crystal; space group; system; theory; remark; calculated E_gap [eV]; experiment
SrLiN; R3m; -; r2SCAN+rVV10; -; 1.59; -
beta-UO₆S; -; -; r2SCAN; -; 2.42; -
ZnIn2Te4; I-4; -; HSE06; -; 1.69; band gap 1.4 eV (indirect, photoconductivity)
CdKSb; Pnma; -; HSE06+D3; -; 0.92; -
half-Heusler ScNiSb; F-43m; -; HSE06; -; 0.39; band gap 0.38 eV (Arrhenius fit of resistivity)
Pd₃AgO₃; Pmm2; -; r2SCAN; -; 0.00; -
Zn2InSi2As5; C2221; -; HSE06; -; 1.71; -
ZnSr₂TeO₆; C2/m; -; DD-r2SCANH with spin-orbit coupling; -; 4.69; band gap 4.14 eV (powder, 298 K, diffuse reflectance)
Rh₂YbB₂C; I4/mmm; -; r2SCAN; -; 0.00; -
L21 InAg₂Er; -; -; r2SCAN; 4f levels left out; 0.00; -
ZrZnLi₂O₄; I-4m2; -; r2SCAN; -; 2.80; -
SnPb₄Se₅; I4/m; -; HSE06; -; 0.41; -
WNbK₃O₇; P2₁/m; -; HSE06; -; 3.01; -
Ag₃TiSc₂C₂; R-3m; -; r2SCAN; -; 0.00; -
Tl2Cu2HfTe4; P42/mcm; -; HSE06; -; 0.84; -
VK₃Te₂S₂; Fmm2; -; HSE06; -; 1.56; -
TaTiScO₆; C2/m; -; r2SCAN; -; 2.80; -
alpha-hexacelsian (Al₂BaSi₂O₈); -; -; r2SCAN; -; 5.58; -
Pd₃Ra₂; Immm; -; r2SCAN+rVV10; -; 0.00; -
AlZn₃PS₃; R3m; -; r2SCAN; -; 2.50; -
NiAs-type LaI; -; -; r2SCAN; -; 0.00; -
half-Heusler SnPtSc; -; -; PBEsol; -; 0.00; -
GeNH₃Br₂; Cm; -; HSE06; -; 3.82; -
MgNaF₃; I4/mcm; -; HSE06; -; 8.86; -
SrBaNF; R3m; start: r²SCAN; GW (G0W0 from r2SCAN); -; 2.84; -
Li₂H; P-3m1; -; rev-vdW-DF2; -; 0.00; -
Cu₂NaP₂; I4/mmm; -; PBE; -; 0.00; -
SnPO₃F; Pnma; -; HSE06; -; 4.91; -
CdRb₆Br₈F₃₂; P422; -; HSE06; -; 4.62; -
Mo₂RbSbO₈; P2/c; -; DD-r2SCANH with spin-orbit coupling; -; 4.85; -
AgNO₃; R3c; -; DD-RSH-CAM with spin-orbit coupling; -; 5.67; -
Mo₃Sc₂O₁₂; Ia-3d; -; r2SCAN; -; 3.96; -